Calculations on LuCrB4 (space group Cmmm) (no spin) with r²SCAN yield a formation energy per atom of -0.69 eV per atom. Calculations on Al2Se4Zn (space group I-4, No. 82) with r²SCAN (remark: without LO-TO splitting) yield a highest-frequency Γ mode without LO–TO splitting of 378 cm-1. Calculations on RbH (space group P63/mmc) with r²SCAN yield a formation energy per atom of -0.21 eV per atom. When RbH (Fm-3m) is measured, the formation enthalpy is -52.3 kJ/mol (single crystal, 298 K). Calculations on Hf2TaN3 (space group R3m) with r²SCAN yield a mass per unit volume of 14.28 g/cm³, an E_coh per atom of 7.50 eV per atom and a total DOS at the Fermi energy of 0.036 per eV per atom. Calculations on Cl6Hg4Ta (space group Ama2, No. 40) with r2SCAN+rVV10 yield a net spin moment of 0.00 μB per atom. Calculations on BLiPdPt2 (space group P-62m, No. 189) with r2SCAN+rVV10 yield a majority-minus-minority spin polarisation of the current of 0.0 %, a root-mean-square Fermi speed ⟨v_F²⟩^(1/2) of 6.72 10⁵ m/s, a smallest unscreened plasma frequency for any polarisation direction of 3.63 eV, a ρλ figure of merit of 13.5 10⁻¹⁶ Ω m², a ρλ along the best axis of 6.8 10⁻¹⁶ Ω m² and a (ρλ)_max (worst axis) of 26.6 10⁻¹⁶ Ω m². With r²SCAN, we obtain for PtSbTe (space group P213) a V/N of 24.0 Å³/atom. With optB86b-vdW, we obtain for Bi2Li4Te (space group I4/mmm, No. 139) a formation energy per atom of -0.62 eV per atom. With GGA-PBEsol, we obtain for LiPtAl2 (space group Fm-3m) a net spin moment of 0.00 μB per atom. Calculations on Bi2Te2Tl (space group R-3m, No. 166) with r2SCAN+rVV10 yield a formation energy per atom of -0.23 eV per atom. With Boltzmann equation in PET-OMAD (on a structure that the potential relaxed and DFT didn't), we obtain for In2P2Sr (space group P63/mmc, No. 194) (temperature: 300) a cutoff MFP giving half of the total lattice thermal conductivity at 300 K by the BTE with a machine-learned force field of 43.0 nm. Calculations on BeClI (space group Pbam, No. 55) with r2SCAN+rVV10 yield a formation energy per atom of -1.14 eV per atom. Calculations on CuPtPS2 (space group Cmc21) with r²SCAN yield an optical permittivity ε_opt of 17.61, a lowest optical phonon frequency of 87 cm-1, a highest Γ-point phonon frequency including LO–TO splitting of 489 cm-1, a greatest of the three principal refractive indices of 4.28 and a ⟨Z*⟩(Pt) of -1.54 e. With r²SCAN, we obtain for CuRbTe (space group Pmma, No. 51) a maximum n-type power factor along the best axis at 600 K (τ = 10 fs) of 25.9 μW/(cm K²), a p-type PF_max (best axis, 600 K, τ = 10 fs) of 49.8 μW/(cm K²), an electron m*_cond at n = 10²⁰ cm⁻³ and 600 K of 0.38 mₑ, a conductivity effective mass at a hole concentration of 10²⁰ cm⁻³ and 600 K of 0.95 mₑ, a complexity factor Nv*K* at an electron doping level of 10²⁰ cm⁻³ and T = 600 K of 1.5 and a Nv*K* for holes (p = 10²⁰ cm⁻³, T = 600 K) of 2.1. With r²SCAN, we obtain for NaBiSb2Te2 (space group P3m1) a formation energy per atom of -0.37 eV per atom. Calculations on BaGeP2 (space group I-42d, No. 122) with r²SCAN yield a formation energy per atom of -0.71 eV per atom. With r2SCAN+rVV10, we obtain for BiNbO4 (space group C2/c) a formation energy per atom of -2.34 eV per atom. With derived from VASP (r2SCAN) and from harmonic phonons (PBEsol), we obtain for BaHoNi2O6 (space group R3) a ρc_v (PBEsol, harmonic, 298 K) of 3.05 MJ/(m³·K). Calculations on Bi2LiPd2Y (space group P63/mmc, No. 194) with r²SCAN yield a net spin moment of 0.00 μB per atom. With r²SCAN, we obtain for PbAl2O4 (space group Ama2) a mass per unit volume of 5.42 g/cm³, an energy relative to competing phases of 5 meV/atom and an E_coh per atom of 5.77 eV per atom. Experimentally, PbAl2O4 (P21) has a density of 5640 kg/m³. With r2SCAN+D4, we obtain for BrPSi (space group Pmn21, No. 31) a mass per unit volume of 3.11 g/cm³ and an energy relative to competing phases of 42 meV/atom. With r²SCAN, we obtain for LiF (space group Cmc21) an optical permittivity ε_opt of 1.82, a frequency of the lowest Γ-point optical mode of 94 cm-1 and a highest Γ-point phonon frequency including LO–TO splitting of 708 cm-1. Measurements on LiF (cubic, Fm-3m) find an electronic permittivity of 1.9. With GGA-PBEsol, we obtain for In3MgPdPt3 (space group R-3m, No. 166) (wavelength: 633, thickness: 10) a smallest principal plasma frequency ħω_p of 6.69 eV, an intermediate principal plasma energy normalized to the largest of 0.95, an optical reflectance for 633 nm light of 47 %, a plasmonic quality factor −ε1/ε2 at 633 nm of 0.26, a CIELAB lightness of 76 and an a* value of -4. With r2SCAN+rVV10, we obtain for AgI2PSr2 (space group P63/mmc, No. 194) a mass per unit volume of 4.77 g/cm³ and an E_coh per atom of 3.64 eV per atom. With HSE06 with spin-orbit coupling, we obtain for As7CsK2P4 (space group P1, No. 1) a calculated band gap Eg of 2.22 eV. With r2SCAN+rVV10, we obtain for Ge6SiAs4 (space group Cm) a V/N of 22.8 Å³/atom. Calculations on Cu4PtSc (space group F-43m, No. 216) with GGA-PBEsol yield an Allen–Dynes logarithmic average frequency of 16.9 meV, a clean-limit London penetration depth of 51 nm, a ξ_clean of 2836 nm and a λ⟨ω²⟩ of 152 meV². Calculations on As2MgZn2 (space group P-3m1, No. 164) with r2SCAN+rVV10 yield an electron effective mass m* of 0.19 mₑ. With r²SCAN, we obtain for Hf3Zr3NiTe2 (space group I4mm) a net spin moment of 0.00 μB per atom. With HSE, we obtain for CeTaN3 (space group R3c) a calculated band gap Eg of 2.08 eV. With HSE, we obtain for BiNaSTe (space group R3m, No. 160) a calculated smallest direct band-gap energy Eg,dir of 2.09 eV. With HSE, we obtain for MgO6Pb2W (space group R3, No. 146) a V/N of 12.8 Å³/atom. Experimentally, MgO6Pb2W (Pnma) has a volume of 12.90 Å³/atom (diffraction).